{"formula": "PbSnGe2", "sg": "P-4m2", "xc": "DFT (PBE)", "volume [Å³/atom]": 31.9}
{"formula": "CoNiCu", "sg": "Cm", "case": "-3% uniaxial strain along [010]", "xc": "DFT (PBEsol)", "longest distance from Co to its first shell of neighbours [Å]": 2.526, "mean transverse strain [%]": 0.963}
{"formula": "cubic TiC", "experiment": "volume 10.13 Å³/atom (diffraction)", "xc": "DFT (PBE)", "volume [Å³/atom]": 10.2}
{"formula": "NaCrO2", "sg": "C2/m", "case": "-4.5% biaxial strain in the (001) plane", "xc": "DFT (PBEsol)", "hole mass (harmonic mean over directions) [m_e]": 2.156, "largest spin moment on one atom [μB]": 2.572, "energy relative to the unstrained cell [meV/atom]": 40.87, "mean in-plane stress, positive in tension [GPa]": -14.93}
{"formula": "Mg2Zn3O5", "sg": "#8", "case": "-1.5% biaxial strain in the (001) plane", "xc": "SevenNet-0 (machine-learned potential)", "volume [Å³/atom]": 12.2}
{"formula": "BiFeO3", "sg": "#161", "case": "-1% biaxial strain in the (0001) plane", "experiment": "BiFeO3 (R3c): ordered moment 3.9 μB (for Fe, give or take 0.2, including the spin that spreads onto neighbouring oxygen, at 5 K, by inelastic neutron scattering, on a single crystal)", "xc": "DFT (PBEsol)", "remark": "not the ground state", "density of states within about 0.2 eV of the Fermi level [states/eV per atom]": 0.596, "spin polarisation near the Fermi level [%]": -64.26, "largest spin moment on one atom [μB]": 2.740, "energy relative to the unstrained cell [meV/atom]": 2.113, "mean in-plane stress, positive in tension [GPa]": -2.725}
{"formula": "Ag2F3", "sg": "#167", "xc": "DFT (PBEsol)", "volume [Å³/atom]": 15.0}
{"formula": "3R-CaSi2", "sg": "#166", "case": "-2.4% biaxial strain in the (0001) plane", "xc": "DFT (PBEsol)", "strain normal to the (0001) plane [%]": 0.966}
{"formula": "MoReS4", "case": "sheet, on the lattice of MoReSe4", "xc": "DFT (r2SCAN)", "work function [eV]": 4.63}
{"formula": "Cd2SSe", "sg": "#160", "xc": "DFT (PBE)", "volume [Å³/atom]": 27.9}
{"formula": "SrCaMoO4", "sg": "I4mm", "xc": "DFT (PBE)", "density of states within about 0.2 eV of the Fermi level [states/eV per atom]": 0.358}
{"formula": "ZnTe", "sg": "#181", "experiment": "ZnTe (F-43m): band gap 2.26 eV (298 K)", "xc": "GW (G0W0 from PBE)", "theoretical smallest direct gap [eV]": 0.851}
{"formula": "KMn8O13", "sg": "#148", "xc": "PBE+U", "volume [Å³/atom]": 11.6}
{"formula": "GaAlP2", "sg": "#160", "case": "+2.4% shear strain between [0001] and [1-100]", "xc": "GFN1-xTB (tight binding)", "lowest optical phonon at the zone centre (negative if imaginary) [cm⁻¹]": 65.65}
{"formula": "CuAu-ordered InGaSb2", "sg": "P-4m2", "xc": "vdW-DF", "remark": "doubtful", "shear modulus (Hill average) [GPa]": 19.68, "Young's modulus (Hill average) [GPa]": 49.50, "elastic constant C11 [GPa]": 62.62, "elastic constant C12 [GPa]": 14.48, "elastic constant C13 [GPa]": 24.49, "elastic constant C33 [GPa]": 54.16}
{"formula": "15R-ZnS", "case": "at 3 GPa", "experiment": "ZnS (15-layer polytype, R3m) at ambient pressure: volume 19.85 Å³/atom (diffraction)", "xc": "Stillinger-Weber (force field)", "volume [Å³/atom]": 19.2}
{"formula": "MnFe2Si", "sg": "#166", "case": "-0.75% biaxial strain in the (11-20) plane", "xc": "DFT (PBE)", "remark": "doubtful", "theoretical band gap [eV]": 0.00}
{"formula": "Hg2ZnTe3", "sg": "#5", "case": "+1% biaxial strain in the (100) plane", "xc": "PET-OMat-S (machine-learned potential)", "volume [Å³/atom]": 32.2}
{"formula": "InAlSb2", "sg": "#8", "case": "+1% uniaxial strain along [001]", "xc": "DFT (PBEsol)", "hole mass (harmonic mean over directions) [m_e]": 0.088, "energy relative to the unstrained cell [meV/atom]": 0.542, "uniaxial stress, positive in tension [GPa]": 0.550}
{"formula": "LiGePO5", "sg": "Pnma", "xc": "HSE03", "theoretical smallest direct gap [eV]": 5.446}
{"formula": "Ru", "sg": "Fm-3m", "experiment": "Ru (P63/mmc): bulk modulus 310.6 GPa (single crystal, 298 K, Reuss value from single-crystal elastic constants)", "xc": "PBE+rVV10L", "bulk modulus [GPa]": 320}
{"formula": "In4PAsSb2", "sg": "#156", "case": "-1.5% biaxial strain in the (0001) plane", "xc": "MACE-MPA-0+D3(BJ) (machine-learned potential)", "energy relative to the unstrained cell [meV/atom]": 4.258, "mean in-plane stress, positive in tension [GPa]": -1.493}
{"formula": "W2MoS5Se", "case": "sheet", "xc": "DFT (PBEsol)", "remark": "doubtful", "electron affinity [eV]": 4.06}
{"formula": "NiZrF6", "sg": "Fm-3m", "xc": "r2SCAN+rVV10", "magnetic moment [μB/atom]": 0.25}
{"formula": "RuNiAl2", "sg": "#123", "case": "+0.8% uniaxial strain along [001]", "xc": "PW91", "volume [Å³/atom]": 13.0}
{"formula": "MgPd", "sg": "#221", "case": "on the lattice of MgAg", "xc": "DFT (PBE)", "remark": "doubtful", "mean Fermi velocity [10⁵ m/s]": 6.482}
{"formula": "WNBr", "sg": "#187", "xc": "rVV10", "volume [Å³/atom]": 15.4}
{"formula": "Ge11C", "sg": "#8", "xc": "SevenNet-0 (machine-learned potential)", "shear modulus (Hill average) [GPa]": 17.23, "Young's modulus (Hill average) [GPa]": 46.57, "Poisson's ratio (Hill average)": 0.351, "Vickers hardness (empirical estimate) [GPa]": 2.602, "longitudinal speed of sound in a polycrystal [km/s]": 3.763, "transverse speed of sound in a polycrystal [km/s]": 1.802}
{"formula": "VNbC2", "sg": "#123", "case": "on the lattice of ZrNbC2", "xc": "DFT (PBE)", "elastic constant C13 [GPa]": 64.67, "elastic constant C33 [GPa]": 288.8, "elastic constant C44 [GPa]": 139.8, "Poisson's ratio (Hill average)": 0.150, "longitudinal speed of sound in a polycrystal [km/s]": 7.249, "transverse speed of sound in a polycrystal [km/s]": 4.652}
{"formula": "PtNi3GeSi3", "sg": "#6", "xc": "DFT (PBE)", "formation energy [eV/atom]": -0.49}
{"formula": "LaCuOTe", "sg": "P4/nmm", "case": "+6.75% shear strain between [110] and [001]", "xc": "DFT (PBE)", "hole mass (harmonic mean over directions) [m_e]": 0.463, "energy relative to the unstrained cell [meV/atom]": 4.299, "shear stress [GPa]": 1.410}
{"formula": "CsCl-type CaHg", "xc": "DFT (PBEsol)", "volume [Å³/atom]": 26.0}